α-PbF2 by r2SCAN+rVV10 → atomic volume 15.6 Å^3/atom [experimental value: volume 15.91 Å³/atom (diffraction)]
V5Ca2O14 in P1 by r2SCAN+U → atomic volume 14.7 Å^3/atom